First-principles data

Compound; Symmetry; System; Functional; Result; measured
KBPO₄F; Cc, No. 9; at a temperature of 600 K; DFT-r2SCAN; "κL along a 2.5 W/(m·K); κph ∥ b 2.4 W/(m·K); κL,c 0.65 W/(m·K)"; -
Nd₃TaO₇; C222₁, No. 20; at a temperature of 300 K; DFT-r2SCAN; "κL along a 2.0 W/(m·K); κph ∥ b 2.5 W/(m·K); κL,c 4.2 W/(m·K)"; -
GaNbO4; P2/c; at 300 K; DFT-r2SCAN; "phononic part of the thermal conductivity 7.6 W/(m·K); isotopically pure κph 7.6 W/(m·K); lattice thermal conductivity κL for 100 nm grains 5.4 W/(m·K); phonon thermal diffusivity 2.6 mm²/s; constant-volume volumetric heat capacity ρc_v 2.90 MJ/(m³ K); specific-heat-weighted anharmonic phonon linewidth in percent of frequency 2.3"; -
Zn₂Fe(PO₄)₂; P-1, No. 2; at a temperature of 300 K; r2SCAN+U; "phononic part of the thermal conductivity 2.3 W/(m·K); isotopically pure κph 2.3 W/(m·K); lattice thermal conductivity κL for 100 nm grains 1.9 W/(m·K); phonon thermal diffusivity 1.0 mm²/s; constant-volume volumetric heat capacity ρc_v 2.34 MJ/(m³ K); specific-heat-weighted anharmonic phonon linewidth in percent of frequency 5.1"; -
V₃O₇; Pmmn, No. 59; at a temperature of 600 K; r2SCAN+U+rVV10; "κL along a 5.5 W/(m·K); κph ∥ b 4.0 W/(m·K); κL,c 2.2 W/(m·K)"; -
Lu₆IrO₁₂; R-3, No. 148; at a temperature of 600 K; DFT-r2SCAN; "phononic part of the thermal conductivity 2.2 W/(m·K); isotopically pure κph 2.2 W/(m·K); lattice thermal conductivity κL for 100 nm grains 1.8 W/(m·K); phonon thermal diffusivity 0.72 mm²/s; constant-volume volumetric heat capacity ρc_v 3.05 MJ/(m³ K); specific-heat-weighted anharmonic phonon linewidth in percent of frequency 4.7"; -
RbYS₄; P4/nbm, No. 125; at a temperature of 600 K; DFT-r2SCAN; "κL along a 1.9 W/(m·K); κph ∥ b 1.9 W/(m·K); κL,c 0.71 W/(m·K)"; -
MoBr₃; P6₃/mcm, No. 193; at a temperature of 600 K; r2SCAN+U+rVV10; "phononic part of the thermal conductivity 1.7 W/(m·K); isotopically pure κph 1.7 W/(m·K); lattice thermal conductivity κL for 100 nm grains 1.4 W/(m·K); phonon thermal diffusivity 1.2 mm²/s; constant-volume volumetric heat capacity ρc_v 1.37 MJ/(m³ K); specific-heat-weighted anharmonic phonon linewidth in percent of frequency 3.8"; -
RbV₅S₈; Cm, No. 8; at a temperature of 300 K; DFT-r2SCAN; "phononic part of the thermal conductivity 4.3 W/(m·K); isotopically pure κph 4.3 W/(m·K); lattice thermal conductivity κL for 100 nm grains 2.9 W/(m·K); phonon thermal diffusivity 2.2 mm²/s; constant-volume volumetric heat capacity ρc_v 1.99 MJ/(m³ K); specific-heat-weighted anharmonic phonon linewidth in percent of frequency 1.3"; -
CdInSbS; R3m, No. 160; at a temperature of 600 K; r2SCAN+rVV10; "κL along a 2.9 W/(m·K); κph ∥ b 2.9 W/(m·K); κL,c 2.5 W/(m·K)"; -
CaPdF₆; P-31c, No. 163; at a temperature of 300 K; DFT-r2SCAN; "κL along a 1.4 W/(m·K); κph ∥ b 1.4 W/(m·K); κL,c 2.7 W/(m·K)"; -
Te₂O₅; P2₁, No. 4; at a temperature of 600 K; DFT-r2SCAN; "phononic part of the thermal conductivity 3.0 W/(m·K); isotopically pure κph 3.0 W/(m·K); lattice thermal conductivity κL for 100 nm grains 2.4 W/(m·K); phonon thermal diffusivity 1.1 mm²/s; constant-volume volumetric heat capacity ρc_v 2.66 MJ/(m³ K); specific-heat-weighted anharmonic phonon linewidth in percent of frequency 3.5"; -
La₃MnGa₅O₁₄; P321, No. 150; at a temperature of 300 K; r2SCAN+U; "κL along a 1.3 W/(m·K); κph ∥ b 1.3 W/(m·K); κL,c 2.0 W/(m·K)"; -
okayamalite (Ca₂SiB₂O₇); -; at a temperature of 600 K; DFT-r2SCAN; "κL along a 5.6 W/(m·K); κph ∥ b 5.6 W/(m·K); κL,c 4.1 W/(m·K)"; -
2H-SnS₂; P-3m1, No. 164; at a temperature of 300 K; r2SCAN+rVV10; "phononic part of the thermal conductivity 12 W/(m·K); isotopically pure κph 12 W/(m·K); lattice thermal conductivity κL for 100 nm grains 6.5 W/(m·K); phonon thermal diffusivity 7.1 mm²/s; constant-volume volumetric heat capacity ρc_v 1.63 MJ/(m³ K); specific-heat-weighted anharmonic phonon linewidth in percent of frequency 1.9"; SnS2 (P-3m1): thermal conductivity 3.45 W/(m K) (nanostructure, 16 nm, in the basal plane, 295 K, microfabricated thermoelectric measurement platform)
Y₂OS₂; P2₁/c, No. 14; at a temperature of 300 K; DFT-r2SCAN; "κL along a 3.5 W/(m·K); κph ∥ b 4.6 W/(m·K); κL,c 3.8 W/(m·K)"; -